DFT results

Q: What does RS-DDH give for ordered Hg0.125Zn0.875S (space group P3m1)?
A: The computed band gap is 2.26 eV.

Q: What does rVV10 give for Sn2GeS5Se (space group P3m1) (remark: doubtful: the gap is so narrow that the bands may be crossed or inverted)?
A: The computed band gap is 0.13 eV.

Task: estimate the r2SCAN+D3(BJ)-ATM result for ordered Cs0.2K0.4Rb0.4F (space group C2/m).
Answer: computed band gap 6.48 eV

Q: What does DFT-PBEsol give for Ta6CN5 (space group P-6m2)?
A: The computed band gap is 0.00 eV.

Q: What does evGW0@r2SCAN give for LiCs2Sb (space group F-43m)?
A: The computed band gap is 1.83 eV.

Q: What does DFT-HSE06 give for AgBGeO4 (space group I-4)?
A: The computed band gap is 3.69 eV.

Task: estimate the DD-r2SCANH result for zinc-blende MgSe (space group F-43m).
Answer: computed band gap 4.47 eV
Experimentally, it has a band gap of 4.05 eV (zinc blende, 300 K).

Task: estimate the BEEF-vdW result for Cu2BeBr2Cl2 (space group Fmm2).
Answer: computed band gap 2.00 eV

Q: What does DSH give for ordered Sc0.5In0.25Al0.25N (space group Pm) (+2% [010] uniaxial strain)?
A: The computed band gap is 3.13 eV.

Q: What does r2SCAN+rVV10 give for GaNiPdZr (space group F-43m)?
A: The computed band gap is 0.00 eV.

Task: estimate the DFT (LDA) result for CdRb2F4 (space group I4/mmm).
Answer: computed band gap 3.56 eV

Task: estimate the DSH result for delafossite InAgO2.
Answer: computed band gap 2.32 eV
Experiment gives it a band gap of 2.1 eV (3-layer polytype, powder, diffuse reflectance).

Q: What does DD-PBE0 give for Li2YGaTe4 (space group I-4)?
A: The computed band gap is 2.61 eV.

Q: What does DFT-PBEsol give for GaNb2C MAX phase (space group P6_3/mmc) (+1.5% (0001) biaxial strain, out-of-plane dimension fixed)?
A: The computed band gap is 0.00 eV.

Q: What does DD-RSH-CAM give for VAlO4 (space group F-43m) ((001)-plane biaxial strain: -1%)?
A: The computed band gap is 8.22 eV.

Q: What does GW (G0W0 from r2SCAN) give for Na2K2GeO4 (space group C2/m)?
A: The computed band gap is 2.29 eV.

Task: estimate the HSEsol result for Au2YSi2 (space group I4/mmm) (constrained to the YFe2Si2 lattice).
Answer: computed band gap 0.00 eV

Task: estimate the HSE12 result for GaYLaSi (space group F-43m).
Answer: computed band gap 0.00 eV

Task: estimate the DFT-HSE06 result for ordered Mg0.4Cd0.4Zn0.2Te (space group Imm2).
Answer: computed band gap 2.21 eV

Task: estimate the DFT (LDA) result for Mg6HgSe3Te4 (space group R3m).
Answer: computed band gap 0.63 eV

Task: estimate the TPSSh result for RuLaBa2O6 (space group P-1) (+1% (100) biaxial strain, out-of-plane dimension fixed) (remark: not the ground state).
Answer: computed band gap 1.49 eV

Task: estimate the DFT-HSE06 result for Sr2GeSe4 (space group P21/m).
Answer: computed band gap 2.35 eV
Measurements on Sr2GeSe4 (Ama2) find a band gap of 2.0 eV (optical).

Task: estimate the N12 result for SrMg2H6 (space group P4/mmm) (at 16 GPa).
Answer: computed band gap 2.52 eV

Q: What does DFT-HSE06 give for RuRh4Ga5 (space group P4/mmm)?
A: The computed band gap is 0.00 eV.